formula	symmetry	case	functional	remark	result	experimental value
Al₂CO	P4̄m2, No. 115	(001) plane strained biaxially by +2%	PET-OMAD-S (machine-learned potential)	-	average volume per atom 11.1 Å^3/atom	-
SnGaZn₂Au₄La₂	C222, No. 21	-	PET-MAD-S 1.6 (machine-learned potential)	doubtful: it relaxed to a cell whose proportions differ from the given one's by over 8%	softest optical mode frequency at q = 0 (negative if unstable) 35.84 cm^-1	-
MgBePb2P4	I-4	-	MS1	-	ΔEf -0.10 eV per atom	-
MnGe₂SeTe₂	P3m1, No. 156	-	HSE	not the ground state; doubtful: the gap is so narrow that the bands may be inverted	CBM effective mass 0.18 m_e	-
Ce2FeCo3P4	C222	-	PBEsol+SOC	-	magnetic moment per atom 0.19 Bohr magnetons per atom	-
ZnSe	R3m, No. 160	-	PET-MAD-S 1.6 (machine-learned potential)	-	softest optical mode frequency at q = 0 (negative if unstable) 33.40 cm^-1	-
Ga₃Pt₂PdZr₃Li₃	Imm2, No. 44	-	HSE	-	computed bandgap 1.45 eV	-
La6InAgZn4	I4/mmm	-1.2% uniaxial strain along [001]	PET-OMat-S (machine-learned potential)	-	softest optical mode frequency at q = 0 (negative if unstable) 28.40 cm^-1	-
AsSe₄SF	P1, No. 1	-	rVV10	-	average volume per atom 25.1 Å^3/atom	-
AuPd₂Zr	I4/mmm, No. 139	at 10 GPa	EAM (force field)	-	average volume per atom 16.8 Å^3/atom	-
Mg3Al2Se6	R3	-	optB86b-vdW	-	hole eff. mass (directional harmonic avg.) 1.516 m_e	-
NiYSb	P6₃/mmc, No. 194	-	PET-OMat-S (machine-learned potential)	-	stiffness matrix element C44 46.49 GPa; Poisson's ratio (Hill) 0.317; longitudinal wave speed cL in a polycrystal 4.409 km s⁻¹; speed of sound (shear waves, polycrystal) 2.284 km s⁻¹; Debye temperature from elastic constants 275.4 K	-
Ni₂ScP₂	P3̄m1, No. 164	-	HSE	-	computed bandgap 0.00 eV	-
rock-salt SrO	Fm-3m	-2.4% uniaxial strain along [111]	PET-MAD-S 1.6 (machine-learned potential)	-	average volume per atom 17.0 Å^3/atom	unstrained SrO (Fm-3m): volume = 17.19 Å³/atom (298 K, diffraction)
Hg₂Mg₄Te₃S₃	P1, No. 1	-	r²SCAN	-	ΔEf -0.93 eV per atom	-
Ni5Au	P4/mmm	-	GGA-PBEsol	-	density of states within about 0.2 eV of the Fermi energy 1.580 states/eV per atom; spin polarization ratio near the Fermi energy -76.95 %; polycrystalline shear modulus in the Voigt-Reuss-Hill approximation 77.98 GPa; VRH Young's modulus 208.5 GPa; stiffness matrix element C11 331.9 GPa; stiffness matrix element C12 141.5 GPa	-